## rutile-type ZrO2, (100) slab, film 9.7 angstroms in thickness
HSE06 results
EA: 2.96 eV
measured: ZrO2 (phase not stated): electron affinity = 2.5 eV

## Cs2HgO2 [I4/mmm], neutral Cs vacancy (V_Cs), referenced to the elemental phases, 25 atoms per supercell, biaxial ε∥ = -2% in (001)
LDA results
remark: doubtful: it includes the strain energy of another functional's geometry
E_f: 3.48 eV

## BaAg2TiS4 [I222], (010) slab, film 7.0 angstroms in thickness
rev-vdW-DF2 results
remark: doubtful: it includes the strain energy of another functional's geometry
surface energy σ: 0.38 J/m2

## ordered Mg0.2Zn0.8O [Imm2], neutral Zn vacancy (V_Zn) (site 2 of 2), 30-atom supercell, referenced to the pure elements
LAK results
remark: doubtful: it includes the strain energy of another functional's geometry
E_f: 6.33 eV

## ordered W0.5Mo0.5Te2 [P-6m2]
LDA results
bulk modulus B0: 46 GPa

## TiS2 [P42/mnm]
GGA-PBE results
DOS within ~0.4 eV of EF: 0.214 states/eV per atom

## ordered Cd0.75Zn0.25S [P-43m], Cu replacing Cd (Cu_Cd), site fraction 1/12
PET-MAD-S 1.6 (machine-learned potential) results
ΔE_sub: 1.50 eV

## LiCo3O6 [C2/m]
GGA-PBEsol results
calculated widest band gap in the vicinity of the Fermi level: 0.642 eV
calculated E_gap (HOMO-LUMO): 0.000 eV

## 2H-WSe2, Br replacing Se (Br_Se), site fraction 1/16
GGA-PBEsol results
calculated widest band gap in the vicinity of the Fermi level: 0.701 eV
calculated E_gap (HOMO-LUMO): 0.000 eV
measured: undoped WSe2 (2H, P63/mmc): band gap = 1.3 eV (time-resolved ARPES)

## Sn2Ge2Te3Se [Cm]
GGA-PBEsol results
remark: doubtful: the cell and its end members may not have kept one structure
mixing energy relative to SnGeTe2 and SnGeSe2 in the Cm structure: 5.536 meV atom⁻¹

## Sn3SSe5 [Cm], sheet, 1 layer thick
r²SCAN+rVV10 results
remark: doubtful: it includes the strain energy of another functional's geometry
formation energy from the elements: -0.39 eV per atom

## LiFeAs [P4/nmm], Sn replacing As (Sn_As), site fraction 1/8
MACE-MPA-0 (machine-learned potential) results
ΔE_sub: 1.50 eV

## Li5NCl2 [R-3m]
WC results
calculated widest band gap in the vicinity of the Fermi level: 2.021 eV
calculated E_gap (HOMO-LUMO): 2.021 eV

## Hg2SeTe [R3m], (11-20) surface, 9.1 Å film
GGA-PBE results
EA: 4.53 eV

## IrCuAl4 [I422], (100) slab, film 9.1 angstroms in thickness
GGA-PBE results
surface energy σ: 1.44 J/m2

## A15 Nb3Ga [Pm-3n], Al replacing Ga (Al_Ga), 25% Al doping
GGA-PBE results
DOS within ~0.4 eV of EF: 1.295 states/eV per atom